Within r2SCAN+U, TiSiO4 (titanium orthosilicate) (I41/a) is found to have a formation energy of -3.04 eV per atom. Within DFT (r2SCAN), NbZn2Ga (Cmcm) is found to have a density of 8.00 g/cm³, an energy above competing phases of 157 meV/atom, a cohesive energy of 3.21 eV/atom and a states at Fermi level of 0.22 per eV per atom. Within r2SCAN+rVV10, Cu4Se3S (P63/mmc) (wavelength: 1064, thickness: 10) is found to have a least plasma energy over polarisations of 1.53 eV, a ratio of the second-greatest to the greatest of the three principal plasma energies of 1, a width of the clear window above the lowest plasmon of 0.00 eV, a reflectance at 1064 nm of 65 %, a plasmonic quality −ε1/ε2 at 1064 nm of 0.22 and a lightness L* of 61. BiAsSe2 (R-3m) was studied in DFT (PBEsol), where its shear modulus equals 14 GPa and its Young's modulus equals 39 GPa. Hf2TiGeO8 (I-4) was studied in DFT (r2SCAN), where its density equals 8.00 g/cm³, its energy above competing phases equals 2 meV/atom and its cohesive energy equals 6.86 eV/atom. Within DFT (r2SCAN), the (310) surface of Pd7Te3 (C2/m) (remark: perhaps lowered by a distortion) is found to have a surface energy of 0.49 J/m². Within Boltzmann equation in r2SCAN+rVV10, P2S3 (diphosphorus trisulfide) (Pnn2) (temperature: 300) is found to have a mean lattice thermal conductivity at 300 K by the Boltzmann equation in r2SCAN of 3.81 W/(m K), a lattice thermal conductivity in its worst direction at 300 K by the Boltzmann equation in r2SCAN of 0.59 W/(m K), a ratio of the lattice thermal conductivity in r2SCAN with dispersion forces at 300 K in the best direction to that in the worst of 12.5, a mean width of the phonons, as a share of their frequency, in r2SCAN with dispersion forces at 300 K of 1.2 % and a share of the lattice thermal conductivity that is tunnelling between modes at 300 K by the Boltzmann equation in r2SCAN of 6.00 %. Zr5N4 (Cmmm) was studied in isotropic Eliashberg theory in r2SCAN, where its superconducting temperature by isotropic Eliashberg theory equals 14.1 K. Within r2SCAN, at 300 K with vibrations, fcc thulium is found to have a volume at 300 K with vibrations by r2SCAN of 30.32 Å³ per atom. Experimentally, Tm (P63/mmc) has a volume of 30.27 Å³/atom (diffraction). Within DFT (r2SCAN), Mg2Si5O12 (P2/c) is found to have an electronic permittivity of 2.59, a lowest optical vibration at Γ of 41 cm⁻¹ and a highest vibration at Γ, with the longitudinal shift of 1213 cm⁻¹. Within r2SCAN+rVV10, Ba2SnSbO6 (Fm-3m) is found to have a formation energy of -2.40 eV per atom. Re8CuAl5 (P4mm) was studied in DFT (r2SCAN), where its formation energy equals -0.26 eV per atom. ZnCoS2 (P-4m2) was studied in DFT (PBEsol), where its net magnetic moment equals 0.00 μB per atom. Cs2K4Pd3C6 (P31m) was studied in Boltzmann equation in r2SCAN, where its share of the lattice thermal conductivity that is tunnelling between modes in r2SCAN at 300 K equals 13 %, its ratio of the best direction's lattice thermal conductivity to the worst's at 300 K by the Boltzmann equation in r2SCAN equals 9.87, its lattice thermal conductivity in its worst direction at 300 K by the Boltzmann equation in r2SCAN equals 0.70 W/(m K), its mean width of the phonons, as a share of their frequency, in r2SCAN at 300 K equals 6.0 % and its mean lattice thermal conductivity at 300 K by the Boltzmann equation in r2SCAN equals 2.76 W/(m K). Ag3Sn (P63/mmc) was studied in r2SCAN+rVV10, where its net magnetic moment equals 0.00 μB per atom. Y3Zr9Pt9Au3Sb16 (R3) was studied in hybrid DFT (HSE06), where its calculated band gap equals 0.99 eV.